Calculated properties

Formula, Space group, System, Functional, Remark, Result, expt.
Y2CN2O2, P-3m1, -, RPA@r²SCAN, -, formation enthalpy -2.36 eV per atom, -
1T-NbTe2, -, uniaxially strained by +2.25% along [11-20], vdW-DF2, -, calculated band gap E_g 0.00 eV, "unstrained NbTe2 (C2/m): band gap 0 eV (a metal, no gap)"
KLaSn2O6, Imm2, -, LC-ωPBE, without LO-TO splitting, highest-frequency Γ mode without LO–TO splitting 817 cm^-1, -
TiTe2, P63/mmc, -, HSEsol, -, calculated band gap E_g 0.00 eV, "TiTe2 (P-3m1): band gap 0 eV (metallic, no gap)"
Zn2GeO4, I-42m, on the lattice of Zn2SiO4, DFT-LDA, -, calculated minimum vertical band gap 2.186 eV, "unstrained Zn2GeO4 (R-3): band gap 4.4 eV (powder, diffuse reflectance)"
CaI2, P-62m, -, r²SCAN+D3(BJ)-ATM, -, highest Γ-point phonon frequency of the simulation cell 141.7 cm^-1, -
Nb2RhSi2, P4/mbm, -, optB88-vdW, -, calculated band gap E_g 0.00 eV, -
Cd2Si2BiAs3, C2, -, r²SCAN, -, lowest q = 0 optical phonon frequency ν_opt (minus sign if imaginary) 39.03 cm^-1, -
MoO2F2, Pmc21, -, r²SCAN+rVV10, -, highest Γ-point phonon frequency of the simulation cell 1030 cm^-1, -
NaLi2Sb, Amm2, -, GGA-PBEsol, -, formation enthalpy -0.46 eV per atom, -
LiC2HO2, P-1, uniaxially strained by +3% along [100], r²SCAN, -, strain energy 1.034 meV per atom; uniaxial tensile stress (negative in compression) 1.134 GPa, -
RhPTe, P213, -, r²SCAN, -, formation enthalpy -0.59 eV per atom, -
Sr4ZnCuO6, C2/m, -, AM05, -, m_e* 1.91 m_0, -
Pt3Cd2Cu, P-3m1, -, GGA-PBEsol, -, compression modulus 185 GPa, -
CdHfZn4, P6/mmm, -, r²SCAN+D3(BJ)-ATM, -, density of states N(E) averaged over approximately E_F ± 0.2 eV 0.274 states/eV per atom, -
Cu3Si, Pm-3m, -, vdW-DF-cx, -, mean atomic volume 11.6 Å^3/atom, -
Y4FeRuNi2, I4/mmm, "-2.25% biaxial strain in the (110) plane, other dimensions held", GGA-PBEsol, -, density of states N(E) averaged over approximately E_F ± 0.2 eV 0.456 states/eV per atom; strain energy 14.95 meV per atom; average in-plane stress (tensile positive) -6.095 GPa, -
Co2STe, P-4m2, -, HSE, -, lowest q = 0 optical phonon frequency ν_opt (minus sign if imaginary) 79.76 cm^-1, -
NaSc2BiO6, R3, at a pressure of 4 GPa, LAK, -, calculated band gap E_g 2.71 eV, -
W3MoSe2Te6, P3m1, uniaxially strained by +1.2% along [1-100], r²SCANh, -, calculated minimum vertical band gap 0.575 eV, -
InGa3As2Sb2, Amm2, -, PET-MAD-S 1.6 (machine-learned potential), -, compression modulus 53 GPa, -
InAlN2, I-42d, uniaxially strained by -1% along [001], vdW-DF-cx, -, strain energy 0.433 meV per atom; uniaxial tensile stress (negative in compression) -1.039 GPa, -
MnNiPdO6, P312, -, MS2, -, largest local magnetic moment (spin contribution) 2.696 μ_B, -
MnFePdGa, F-43m, -, r²SCAN, doubtful; without LO-TO splitting, highest-frequency Γ mode without LO–TO splitting 227 cm^-1, -
Rb2CsKAg4S4, C2/m, -, HSE, -, lowest q = 0 optical phonon frequency ν_opt (minus sign if imaginary) 43.85 cm^-1, -
MnHgCl2, C2/m, -, GGA-PBEsol, -, mean atomic volume 25.5 Å^3/atom, -
Rb2SrCdCl6, Fm-3m, -, AK13, -, hole effective mass (harmonic mean over directions) 1.317 m_0, -
Mo2SnN, P63/mmc, -, HSE12s, -, calculated band gap E_g 0.00 eV, -
ZnSiO3, R3c, -, mBEEF, -, m_e* 0.33 m_0, -
LaPt2Au, P4/mmm, -, GGA-PBEsol, -, compression modulus 150 GPa, -
Ti2As, P4/nmm, -, r²SCAN+rVV10, -, calculated band gap E_g 0.00 eV, -
Hf3SSe5, P3m1, -, r²SCAN+D3(BJ), -, mean atomic volume 24.8 Å^3/atom, -